DFT results

ZnIn2Se4 (I-4); PET-OMAD-S (machine-learned potential); volume per atom 26.5 Å^3/atom; vs experiment: volume = 26.60 Å³/atom (diffraction)